Calculated properties

## W (Im-3m)
rSCAN results
volume: 15.7 A^3/atom
measured: volume = 15.85 Å³/atom (298 K, diffraction)

## Ag2F7FeGa (Imma, orthorhombic)
PBE+U results
heat of formation: -2.24 eV per atom

## Al3GaO6 (Cm, monoclinic), uniaxially strained by +0.8% along [001]
DFT (PBEsol) results
hole eff. mass (directional harmonic avg.): 3.304 m_0
ΔE vs. the undeformed cell: 0.469 meV per atom
uniaxial tensile stress (negative in compression): 2.089 GPa

## GaIn2Sb3 (Pm, monoclinic), uniaxially strained by -1.5% along [001]
DFT (PBE) results
maximum first-shell bond length around indium: 2.873 Å
average Poisson strain: 0.373 %

## GaInN4Sc2 (Cmmm, orthorhombic)
PET-OMat-S (machine-learned potential) results
VRH shear modulus G: 116.4 GPa
VRH Young's modulus: 286.5 GPa

## GaNaSSe (P3m1, trigonal), lattice fixed to that of InGaSSe
PBE+D3(BJ) results
N(E) within ~0.2 eV of E_F: 0.621 states/eV per atom

## BiSb5Te9, sheet, +2% uniaxial strain along a shortest lattice vector
DFT (PBE) results
computed energy gap: 0.57 eV

## ReSe8W3 (P-6m2, hexagonal), at a pressure of 6 GPa
PBE+D3(BJ) results
computed energy gap: 0.00 eV

## tetragonal perovskite BaO3Ti, strained +5.4% in shear between [110] and [001]
DFT (PBEsol) results
remark: doubtful: the cells may differ in a second way, such as a distortion that only some of them made, so their differences needn't come from the stated change
ΔE vs. the undeformed cell: 10.88 meV per atom
shear stress: 5.625 GPa

## ClNi3PSn2 (R3m, rhombohedral), uniaxially strained by -2% along [11-20]
DFT (PBE) results
N(E) within ~0.2 eV of E_F: 0.491 states/eV per atom
ΔE vs. the undeformed cell: 1.745 meV per atom
uniaxial tensile stress (negative in compression): -1.628 GPa

## AgMgN (Pnma, orthorhombic), uniaxially strained by +1.6% along [100]
r²SCAN+rVV10 results
N(E) within ~0.4 eV of E_F: 0.147 states/eV per atom

## ZnTe (P6222)
AM05 results
average electron effective mass: 0.06 m_0
measured: ZnTe (F-43m): electron mass = 0.12 m_e (average weighted mass)

## Na5FBr4 (I4/mmm)
DFT (PBE) results
heat of formation: -1.83 eV per atom

## MoN2W (C2/c, monoclinic)
PET-MAD-S 1.6 (machine-learned potential) results
remark: doubtful: the cells may differ in a second way, such as a distortion that only some of them made, so their differences needn't come from the stated change
volume: 10.0 A^3/atom

## IrNa4O4 (I4/m, tetragonal), uniaxially strained by -2.4% along [110]
DFT (PBE) results
magnetic moment: 0.33 μB/atom

## GaAlN2 (P3m1)
DFT (PBE) results
total (electronic + ionic) dielectric constant: 9.7